Computed values

* RbPd$_{2}$O$_{4}$ (space group P2/m): DFT (r2SCAN) net magnetization 0.00 μB per atom
* NiCl$_{2}$ (space group Pnnm): r2SCAN+U+rVV10 cell volume per atom 18.9 Å^3/atom; vs expt.: NiCl2 (R-3m): volume = 20.31 Å³/atom (diffraction)
* Rb$_{2}$MoO$_{4}$ (space group Pnma): r2SCAN+rVV10 mass density 3.99 g/cm^3, E$_{hull}$ (compound itself excluded from the hull) 7 meV atom⁻¹, cohesive energy 5.01 eV/atom; vs expt.: density = 3.831 g/cm³ (II, orthorhombic, Pmcn setting, X-ray powder diffraction)
* Sn$_{3}$(PO$_{4}$)F$_{3}$ (space group R3): hybrid DFT (HSE06) calculated band gap E$_{g}$ 4.75 eV; vs expt.: band gap = 4.31 eV (powder, 295 K, diffuse reflectance)
* ZrRhAs (space group F$\bar{4}$3m), wavelength: 10600: at 10600 nm, r2SCAN carried to HSE06's gap by Miller's rule largest effective NLO coefficient among phase-matching directions at 10600 nm 0.00 pm/V, nonlinear optical figure of merit d²/n³ for phase matching at 10600 nm 0.00 pm²/V², powder SHG coefficient at 10600 nm 66.02 pm/V, maximum second-order NLO coefficient d with the second harmonic co-polarized with the 10600 nm pump 90.20 pm/V
* CsCuS2 (space group Immm): DFT (r2SCAN) heat of formation -0.57 eV/atom
* CdZnCl4 (space group P21/m): r2SCAN+rVV10 mass density 3.67 g/cm^3, E$_{hull}$ (compound itself excluded from the hull) 17 meV atom⁻¹, cohesive energy 2.79 eV/atom
* BaFe$_{2}$S$_{3}$ (space group Amm2): DFT (r2SCAN) maximum magnetic moment on an individual atom 3.10 μB, saturation magnetization 0.00 T, ferromagnetic stabilization energy relative to the lowest competing magnetic order -196 meV per magnetic atom; vs expt.: BaFe2S3 (Cmcm): ordered moment = 1.2 μB (for Fe, at 4 K, by neutron diffraction, on a powder)
* ThSeS (space group P2$_{1}$/c): r2SCAN+rVV10 cell volume per atom 28.2 Å^3/atom
* Ba$_{2}$CoO$_{4}$ (space group C2/m): DFT (r2SCAN) calculated direct gap E$_{g}$^dir 1.46 eV
* CsMo$_{3}$S$_{3}$ (space group P6$_{3}$/m): DFT (r2SCAN) net magnetization 0.00 μB per atom
* SrCa(CO$_{3}$)$_{2}$ (space group R$\bar{3}$): hybrid DFT (HSE06) calculated band gap E$_{g}$ 6.95 eV